| crystal | space group | system | functional | remark | result | experimental value |
|---|---|---|---|---|---|---|
| (11-20) trigonal Hg2STe surface | P3m1 | 8.8 Å thin film | DFT-LDA | - | EA 4.72 eV | - |
| (100) orthorhombic NiCoTi2Si2 surface | Pmn2_1 | 3.7 Å thin film | MACE-MPA-0 (machine-learned potential) | - | E_surf 2.31 J m⁻² | - |
| orthorhombic ZrP2 | Pnma | - | revPBE | doubtful: it includes the strain energy of another functional's geometry | ΔHf -0.94 eV per atom | - |
| (100) C54 TiGe2 surface | Fddd | 11.2 Å thin film | DFT (PBEsol) | - | E_surf 1.78 J m⁻² | - |
| 15R-SiC | - | point defect As_C (site 2 of 5), 1 out of 20 | DFT-LDA | doubtful: it includes the strain energy of another functional's geometry | substitution energy 3.86 eV | - |
| (0001) α-Al2O3 surface | - | 8.7 Å thin film | HSE06@PBE | - | EA 1.42 eV | Al2O3 (phase not stated): electron affinity 1 eV |
| hexagonal TiSSe | P6_3mc | 2D sheet, 3L | PBE+D3(BJ) | - | near-Fermi-level density of states (DOS, window half-width ≈ 0.2 eV) 0.252 states/eV per atom | - |
| Al3InP4 | P-43m | - | WC | - | hole effective mass (harmonic mean over directions) 0.346 m₀; alloy formation enthalpy from the F-43m parent compounds AlP and InP 9.154 meV per atom | - |
| (001) orthorhombic ZnMn2S3 surface | Immm | 16.0 Å thin film | PET-OMat-S (machine-learned potential) | not the ground state | E_surf 0.58 J m⁻² | - |
| (001) monoclinic GeSiO4 surface | P2_1 | 7.1 Å thin film | DFT (PBE) | - | E_surf 1.45 J m⁻² | - |
| (001) monoclinic FeRbS2 surface | C2/c | 9.5 Å thin film | DFT (PBEsol) | - | ionization potential (IP) 4.52 eV | - |
| (11-20) trigonal GaInSb2 surface | P3m1 | 8.9 Å thin film | WC | - | EA 3.70 eV | - |
| scheelite-type PbWO4 | I41/a | (001) surface, 8.9 Å film | PBE0@PBE | - | EA 3.13 eV | - |
| rhombohedral Al4CuRu | R-3m | point defect V_Cu×, 24-atom supercell, elemental reference states | DFT (PBEsol) | - | E_f 1.12 eV | - |
| rhombohedral InYN2 | R-3m | - | DFT (PBE) | - | lattice constant a 3.441 Å; cell parameter along the c axis 16.17 Å; density ρ 6.961 g cm⁻³; mean nearest-neighbor separation 2.400 Å; shortest interatomic distance 2.399 Å | - |
| trigonal GeSi2 | P-3m1 | - | DFT (PBEsol) | - | lattice constant a 3.905 Å; cell parameter along the c axis 9.540 Å | - |
| trigonal Sn3ZrSe8 | P-3m1 | 2D sheet, 1L | LAK | doubtful: it includes the strain energy of another functional's geometry | ΔHf -0.54 eV per atom | - |
| perovskite TiYO3 | Pnma | - | SevenNet-0 (machine-learned potential) | - | V/N 11.8 Å^3/atom | volume 11.47 Å³/atom (127 K, diffraction) |
| cubic PbAg | Pm-3m | point defect C_i×, supercell size: 32 atoms, chemical potential limit: Ag-rich | LAK | doubtful: it includes the strain energy of another functional's geometry | E_f 4.44 eV | - |
| hexagonal Zn4AuY | P6/mmm | - | DFT (PBE) | - | lattice constant a 4.420 Å; cell parameter along the c axis 6.314 Å | - |
| B2 ScMg | - | point defect Mg_Sc×, supercell size: 32 atoms, chemical potential limit: Mg-rich | DFT (PBEsol) | - | E_f 0.06 eV | - |
| (110) tetragonal ZrHf2CN2 surface | I4mm | 6.8 Å thin film | r2SCAN meta-GGA | - | mean nearest-neighbor separation 2.219 Å; vertical distance between the film's topmost and bottommost nuclei 4.719 Å; shortest interatomic distance 2.140 Å | - |
| (110) B2 RuSi surface | - | 8.3 Å thin film | PET-OMAD-S (machine-learned potential) | - | E_surf 1.80 J m⁻² | - |
| Ca2SeTe | R3m | Br substituting for Se, 25% Br | r2SCAN meta-GGA | doubtful | total spin magnetic moment of the cell 0.437 μB; largest local spin magnetic moment μ_spin 0.015 μB | - |